Task: estimate the PBE result for Mg₄SSeTe₂ [P3m1].
Answer: electron effective mass 0.21 m_e

Q: What does PBE give for tetragonal perovskite TiBaO<sub>3</sub> (keeping the PbTiO<sub>3</sub> lattice) (remark: doubtful: it relaxed to a cell whose proportions differ from the given one's by over 8%)?
A: The electron effective mass is 0.71 m_e.
Experiment gives unstrained TiBaO3 (P4mm) an electron mass of 6.5 m_e.

Q: What does PBE+D3(BJ) give for Mo<sub>2</sub>W<sub>2</sub>Se<sub>7</sub>Te [Pm] (remark: doubtful)?
A: The electron effective mass is 0.79 m_e.

Q: What does LDA give for α-Ga<sub>2</sub>O<sub>3</sub> [R-3c] (+2% [0001] uniaxial strain, lateral dimensions fixed)?
A: The electron effective mass is 0.21 m_e.
Experimentally, Ga2O3 (alpha (corundum, rhombohedral), R-3c) has an electron mass of 0.316 m_e (film, along c, infrared ellipsometry).